Computed values

According to PBE, CsCdBr3 (P63/mmc, No. 194) (uniaxial ε_[11-20] = +2%, ε_⊥ = 0) (remark: without LO-TO splitting) has a highest phonon wavenumber at q = 0 (without LO–TO splitting) of 166 1/cm.
According to PBEsol, ScCrH2 (Pmmm, No. 47) (+1% axial strain in the [001] direction) (remark: without LO-TO splitting) has a highest phonon wavenumber at q = 0 (without LO–TO splitting) of 1453 1/cm.
At the PET-OMAD-S (machine-learned potential) level, InGa2SbAs2 (P3m1) (remark: without LO-TO splitting) shows a highest phonon wavenumber at q = 0 (without LO–TO splitting) of 243 1/cm.
At the LDA level, Al4AsSb3 (R3m) (remark: without LO-TO splitting) shows a highest phonon wavenumber at q = 0 (without LO–TO splitting) of 368 1/cm.
At the MACE-MPA-0 (machine-learned potential) level, SbTaO4 (Cmmm, No. 65) (remark: without LO-TO splitting) shows a highest phonon wavenumber at q = 0 (without LO–TO splitting) of 673 1/cm.
According to PET-OMat-S (machine-learned potential), wurtzite InN ((10-10) plane strained biaxially by +0.75%) (remark: without LO-TO splitting) has a highest phonon wavenumber at q = 0 (without LO–TO splitting) of 527 1/cm. Experimentally, InN (F-43m) has a highest zone-centre phonon of 457 cm⁻¹ (film, Raman scattering).
According to GFN1-xTB (tight binding), hcp Ag (P63/mmc, No. 194) (remark: without LO-TO splitting) has a highest phonon wavenumber at q = 0 (without LO–TO splitting) of 163 1/cm.
According to r²SCAN+D3(BJ), 1T-TiSe2 (under an applied pressure of 6 GPa) (remark: without LO-TO splitting) has a highest phonon wavenumber at q = 0 (without LO–TO splitting) of 341 1/cm.
According to PBE, BaSrPI (R3m, No. 160) (remark: without LO-TO splitting) has a highest phonon wavenumber at q = 0 (without LO–TO splitting) of 215 1/cm.
According to r²SCAN, Si (C2/m, No. 12) ((001) plane strained biaxially by +1.6%) (remark: without LO-TO splitting) has a highest phonon wavenumber at q = 0 (without LO–TO splitting) of 535 1/cm. As measured, unstrained Si (Fd-3m) has a highest zone-centre phonon of 520.9 cm⁻¹ (Raman).
According to r²SCAN, CuPt-ordered InGaSb2 (R3m) (remark: without LO-TO splitting) has a highest phonon wavenumber at q = 0 (without LO–TO splitting) of 208 1/cm.
According to PBEsol, InAlO3 (R-3, No. 148) (remark: without LO-TO splitting) has a highest phonon wavenumber at q = 0 (without LO–TO splitting) of 667 1/cm.